Simulation summary

At the LAK level, Si2BGe in #12 (remark: doubtful: it includes the strain energy of another functional's geometry) shows an E_form of 1.01 eV atom⁻¹.
According to PBEsol, Ta2CrSi2C5 in P3m1 (remark: doubtful) has an E_form of 0.14 eV atom⁻¹.
According to r²SCAN, UCoGa5 in #123 (+1.5% biaxial strain parallel to (001)) has a unit-cell parameter a of 4.265 Å, a c lattice constant of 6.561 Å, a calculated density of 8.982 g/cc, an average distance from each atom to its closest neighbor of 2.610 Å, a minimum first-shell distance around Co of 2.481 Å and a longest Co bond length in the first coordination shell of 2.481 Å. As measured, unstrained UCoGa5 (P4/mmm) has a = 4.236, c = 6.728 Å. As measured, unstrained UCoGa5 (HoGa5Co type, P4/mmm) has a density of 8.88 g/cm³ (single crystal, X-ray density, X-ray diffraction).
At the PBEsol level, La4PtCu2Pd in #25 shows a cell volume per atom of 24.3 A^3/atom.
At the r²SCAN level, Ga3As2Se in #164 shows a calculated density of 6.274 g/cc, an average distance from each atom to its closest neighbor of 2.646 Å, a unit-cell parameter a of 3.781 Å, a c lattice constant of 9.360 Å and a mean bond length between the Ga site and its 6 nearest neighbours of 2.685 Å.
At the MACE-MPA-0 (machine-learned potential) level, CaPdGe in #14 shows a bulk elastic modulus of 57 GPa.
According to r²SCAN+D3(BJ), Sb2AsTe2 in #12 has a cell volume per atom of 30.4 A^3/atom.
At the PET-OMAD-S (machine-learned potential) level, YScPt2 in P4/mmm shows a cell volume per atom of 18.9 A^3/atom.